Computed values

Crystal & Symmetry & System & expt. & Theory & Remark & Result \\
\hline
C$_2$H$_5$N$_7$O$_4$ & P2$_1$/c, monoclinic & at 0.5 GPa & - & HSE06+D3(BJ) & - & computed smallest direct gap 3.418 eV \\
NbWCo$_6$ intermetallic & P$\bar{3}$m1, trigonal & - & - & PET-OMat-S (machine-learned potential) & - & elastic constant C44 107.8 GPa; Poisson's ratio (Hill average) 0.277; longitudinal speed of sound in a polycrystal 6.017 km/s; transverse speed of sound in a polycrystal 3.343 km/s; elastic Debye temperature 487.1 K \\
Cd6SSeTe4 & Cm & - & - & LDA & - & electron effective mass 0.09 m_e \\
vanadium cobalt germanide VCo$_6$Ge & P4/mmm, tetragonal & -1.5% biaxial strain in the (001) plane, other dimensions held & - & r2SCAN & doubtful & density of states within about 0.2 eV of the Fermi level 0.866 states/eV per atom; spin polarisation near the Fermi level -44.92 %; largest spin moment on one atom 1.765 μB \\
LiBiO2 & P21/m & - & - & HSE06+D3(BJ) & - & electron effective mass 0.66 m_e \\
Mn$_3$S$_2$Se & P6$_3$mc, hexagonal & - & - & HSE06 & - & computed band gap 1.9 eV \\
Pd4Ag2Au & Immm & - & - & SevenNet-0 (machine-learned potential) & - & formation energy -0.1 eV/atom \\
AgNi3Al4 & P4/mmm & - & - & SevenNet-0 (machine-learned potential) & - & lowest optical phonon at the zone centre (negative if imaginary) 41.23 cm⁻¹ \\
SrGaSiH & P3m1, trigonal & +2.4% biaxial strain in the (10-10) plane & - & r2SCAN & without LO-TO splitting & highest zone-center phonon 1139 cm-1 \\
TaTi$_2$Se$_4$Te$_2$ & P3m1, trigonal & -2% biaxial strain in the (0001) plane & - & rev-vdW-DF2 & - & energy relative to the unstrained cell 7.748 meV/atom; mean in-plane stress, positive in tension -2.336 GPa \\
orthorhombic tungsten diphosphide & - & +2.4% shear strain between [100] and [001] & - & PBEsol & - & density of states within about 0.2 eV of the Fermi level 0.182 states/eV per atom; energy relative to the unstrained cell 4.274 meV/atom; shear stress 3.907 GPa \\
strontium cadmium yttrium telluride SrCd$_2$YTe$_4$ & Cmmm, orthorhombic & - & - & r2SCAN-L & - & density of states within about 0.4 eV of the Fermi level 0.276 states/eV per atom \\
Sc$_4$GeTe$_3$ & Pm$\bar{3}$m, cubic & - & - & HSE06 & - & density of states within about 0.2 eV of the Fermi level 0.293 states/eV per atom \\
lanthanum iron germanide LaFe$_2$Ge & P6$_3$/mmc, hexagonal & - & - & r2SCAN & doubtful & orbital moment of the most magnetic element 0.056 μB \\
ordered PbS$_{0.5}$Se$_{0.5}$ & - & 2D sheet, -1.6% biaxial strain in its plane & - & LDA & doubtful & hole mass (harmonic mean over directions) 0.129 m_e; energy relative to the unstrained cell 7.185 meV/atom; mean in-plane stress, positive in tension -1.617 N/m \\
barium yttrium oxide Ba$_3$Y$_4$O$_9$ & R3, rhombohedral & -1.2% biaxial strain in the (0001) plane & - & PBEsol & - & strain normal to the (0001) plane 0.770 % \\
MnFe$_8$Co$_3$Pd$_4$ intermetallic & P4mm, tetragonal & - & - & r2SCAN & - & elastic constant C13 146.8 GPa; elastic constant C33 219.3 GPa; elastic constant C44 111.6 GPa; largest spin moment on one atom 3.470 μB; Poisson's ratio (Hill average) 0.300; longitudinal speed of sound in a polycrystal 5.607 km/s \\
CrV$_2$CN$_2$ & I4/mmm, tetragonal & - & - & HSE06 & not the ground state; doubtful & largest spin moment on one atom 2.558 μB \\
alpha-CF4 & C2/c & +0.5% biaxial strain in the (001) plane & unstrained CF4 (C2/c): volume 13.28 Å³/atom (diffraction) & r2SCAN+rVV10 & - & volume 12 Å³/atom \\
C$_{20}$H$_{20}$S$_2$ & P$\bar{1}$, triclinic & - & volume 10.03 Å³/atom (300 K, diffraction) & rVV10 & - & volume 9 Å³/atom \\
Au$_2$AgCu$_2$Ga$_2$ intermetallic & C2/m, monoclinic & - & - & PBEsol & - & volume 15 Å³/atom \\
calcium tin telluride CaSn$_2$Te$_3$ & P$\bar{3}$m1, trigonal & -1% biaxial strain in the (0001) plane & - & BEEF-vdW & - & volume 34 Å³/atom \\
SiP2O7 & P63/m & +2% biaxial strain in the (0001) plane & - & LDA & - & electron effective mass 0.54 m_e \\
zirconium manganese boride Zr$_2$Mn$_6$B & Fm$\bar{3}$m, cubic & spins up-up-down & - & r2SCAN & doubtful: it includes the strain energy of another functional's geometry & energy relative to the parallel start 317.3 meV per Mn atom \\